Within DFT (r2SCAN), the (101) surface of Au8Al (I4/mmm) (3.6 Å film) is found to have an E<sub>vac</sub> − E<sub>F</sub> of 4.99 eV.
Within DFT (PBEsol), Cr<sub>2</sub>Rh<sub>3</sub>Zn (P4/mmm) is found to have an average volume per atom of 13.2 Å3/atom.
The (010) surface of Al3B2P4As (Cm) (3.6 Å film) was studied in DFT (PBEsol), where its calculated band gap equals 1.59 eV.
The point defect Bi<sub>Sb</sub> in HgSb<sub>2</sub> (P-3m1) (Bi doping level: 8.33%) was studied in TM, where its DOS within ~0.4 eV of E<sub>F</sub> equals 0.351 states/eV per atom.
In the lab, Ag2HgI4 (I-4) shows a band gap of 2.45 eV (nanostructure, diffuse reflectance). The (101) face of Ag<sub>2</sub>HgI<sub>4</sub> (I-42m) (t<sub>film</sub> = 5.7 Å) was studied in GW (G0W0 from PBE), where its calculated E<sub>g</sub> (direct) equals 4.093 eV.
Within DFT (PBEsol), the point defect Ti<sub>Ca</sub> in Sr<sub>5</sub>Ca (Pmmn) (on 1 of 4 sublattice sites) (remark: doubtful) is found to have a net spin magnetization integrated over the cell of 8.014 μB.
Within PET-OMAD-S (machine-learned potential), Ti<sub>4</sub>Nb<sub>2</sub>Mo (P-1) is found to have a heat of formation of -0.01 eV atom⁻¹.
The point defect In<sub>Pb</sub> in PbBiO<sub>2</sub>F (P2<sub>1</sub>/m) (on 1 of 6 sublattice sites) was studied in DFT (PBEsol), where its ΔE<sub>sub</sub> equals 0.63 eV.
The point defect S<sub>V</sub><sup>0</sup> in VSnS<sub>4</sub> (P2<sub>1</sub>/c) (24-atom supercell) was studied in DFT (PBEsol), where its DOS within ~0.4 eV of E<sub>F</sub> equals 0.424 states/eV per atom, its spin polarization ratio near the Fermi energy equals 14.84 %, its net spin magnetization integrated over the cell equals 1.293 μB and its largest local magnetic moment (spin contribution) equals 0.958 μB.
A neutral H vacancy in Rb2KTeH (P4/mmm) (40-atom cell) was studied in DD-RSH-CAM, where its calculated E<sub>LUMO</sub> − E<sub>HOMO</sub> equals 2.109 eV, its net spin magnetization integrated over the cell equals 1 μB and its largest local magnetic moment (spin contribution) equals 0.022 μB.
Experiment gives LiMnPO4 (olivine, Pnma) an ordered moment of 5.2 μB (for Mn, neutron diffraction). Within hybrid DFT (HSE06), LiMnPO<sub>4</sub> (Cmcm) (remark: not the ground state) is found to have a calculated largest energy gap near the Fermi level of 4.621 eV, a calculated E<sub>LUMO</sub> − E<sub>HOMO</sub> of 4.621 eV and a largest local magnetic moment (spin contribution) of 4.434 μB.
The (010) surface of Ti3V2C5 (C2/m) (6.3 Å film) was studied in DFT (r2SCAN), where its mean nearest-neighbor separation equals 2.059 Å, its distance between the top and bottom atomic planes of the slab equals 4.320 Å and its shortest interatomic distance equals 1.948 Å.
Within DFT (PBEsol), Ta<sub>6</sub>RhNi (Pm-3) is found to have a DOS within ~0.4 eV of E<sub>F</sub> of 0.760 states/eV per atom, a G<sub>VRH</sub> of 106.7 GPa, a VRH-averaged elastic modulus E of 277.2 GPa, a C11 of 453.8 GPa, a C12 of 118.2 GPa and a C44 of 78.11 GPa.
The (11-20) face of HfTi<sub>2</sub>SiC<sub>4</sub> (P3m1) (t<sub>film</sub> = 6.7 Å) was studied in DFT (r2SCAN), where its ionization energy equals 4.05 eV.
Within DFT (r2SCAN), the (010) face of NaNiO<sub>2</sub> (Pmmn) (t<sub>film</sub> = 6.8 Å) is found to have a calculated band gap of 0.50 eV.
The (110) face of Rh<sub>2</sub>PdZn<sub>3</sub> (P4/mmm) (t<sub>film</sub> = 8.4 Å) was studied in SOGGA, where its E<sub>vac</sub> − E<sub>F</sub> equals 4.77 eV.
A neutral Hf-on-Co antisite in HfRh2Co (P4/mmm) (32-atom cell) was studied in DFT (PBEsol) (remark: doubtful: it relaxed to a cell whose proportions differ from the given one's by over 8%), where its DOS within ~0.4 eV of E<sub>F</sub> equals 1.007 states/eV per atom, its spin polarization ratio near the Fermi energy equals -14.23 %, its net spin magnetization integrated over the cell equals 4.5 μB and its largest local magnetic moment (spin contribution) equals 1.133 μB.
Within DFT (r2SCAN), the (010) face of PtNi<sub>2</sub>Cu<sub>3</sub> (Cm) (t<sub>film</sub> = 7.8 Å) is found to have a calculated band gap of 0.00 eV.
Within PET-OMat-S (machine-learned potential), BaPdTe (I4<sub>1</sub>md) is found to have a C44 of 17.30 GPa, a VRH Poisson's ratio of 0.328, a longitudinal sound velocity v<sub>l</sub> (polycrystalline) of 3.387 km s⁻¹, a v<sub>t</sub> (polycrystal) of 1.712 km s⁻¹ and a Θ<sub>D</sub> (elastic) of 183.5 K.
Y<sub>2</sub>CoZn (Fm-3m) was studied in DFT (r2SCAN), where its heat of formation equals -0.16 eV atom⁻¹.
The point defect Vac<sub>Ta</sub><sup>0</sup> (next to 3 Al, 12 Mn and 1 Ta) in Ta<sub>2</sub>CrMn<sub>8</sub>Al (P3m1) (36-atom supercell) was studied in DFT (r2SCAN) (remark: doubtful), where its DOS within ~0.4 eV of E<sub>F</sub> equals 0.942 states/eV per atom, its spin polarization ratio near the Fermi energy equals 2.90 %, its net spin magnetization integrated over the cell equals 24.23 μB and its largest local magnetic moment (spin contribution) equals 2.960 μB.
Within vdW-DF-C09, Co3Ni (R-3m) is found to have a DOS within ~0.2 eV of E<sub>F</sub> of 1.127 states/eV per atom, a mean carrier speed at the Fermi energy of 2.973 10⁵ m/s, a spin polarization ratio near the Fermi energy of -71.83 % and a largest local magnetic moment (spin contribution) of 1.583 μB.
Within r²SCAN+rVV10, the (11-20) face of ScAuSi (P-6m2) (t<sub>film</sub> = 6.3 Å) (remark: doubtful: it includes the strain energy of another functional's geometry) is found to have a surface energy of 1.76 J m-2.
Within HSE12s, the point defect Pt<sub>Ni</sub> in SrNi<sub>2</sub>F<sub>6</sub> (P-31m) (on 1 of 6 sublattice sites) is found to have a calculated largest energy gap near the Fermi level of 4.712 eV, a calculated E<sub>LUMO</sub> − E<sub>HOMO</sub> of 4.712 eV, a net spin magnetization integrated over the cell of 12 μB and a largest local magnetic moment (spin contribution) of 1.836 μB.
Ge substituting for Al in Ti2MnPt2CuAl2 (P-4m2) (1 in 8) was studied in vdW-DF3-opt1, where its DOS within ~0.4 eV of E<sub>F</sub> equals 0.637 states/eV per atom.
Within N12, Sc<sub>2</sub>CS (P6<sub>3</sub>/mmc) is found to have a DOS within ~0.2 eV of E<sub>F</sub> of 0.072 states/eV per atom.
Sc<sub>4</sub>RuZn (P4/mmm) was studied in DFT (r2SCAN), where its unit-cell edge length a equals 3.267 Å, its lattice parameter c equals 11.47 Å, its ρ equals 4.697 g/cm3, its mean nearest-neighbor separation equals 2.802 Å and its average bond length from Zn to its 8 closest atoms equals 2.845 Å.
Within r²SCAN+D3(BJ)-ATM, MgCd7Se4Te4 (P3m1) (far pair) (remark: doubtful: it includes the strain energy of another functional's geometry) is found to have an energy of the pair relative to the two isolated defects of -0.228 eV.
Within DFT (r2SCAN), the point defect Re<sub>Pt</sub> in PtTe (R-3m) (on 1 of 14 sublattice sites) (remark: doubtful: it includes the strain energy of another functional's geometry) is found to have a ΔE<sub>sub</sub> of 2.28 eV.
Within HSEsol, SrRhZnIn (R3m) is found to have a DOS within ~0.2 eV of E<sub>F</sub> of 0.563 states/eV per atom and a mean carrier speed at the Fermi energy of 4.303 10⁵ m/s.
Within MS-PBEl, the (010) face of Cs<sub>2</sub>Cd<sub>2</sub>SnTe<sub>4</sub> (C2/m) (t<sub>film</sub> = 7.0 Å) is found to have an ionization energy of 2.97 eV.
The (100) surface of Cr4Ru (I4/m) (6.4 Å film) was studied in hybrid DFT (HSE06) (remark: doubtful: it includes the strain energy of another functional's geometry), where its surface energy equals 3.26 J m-2.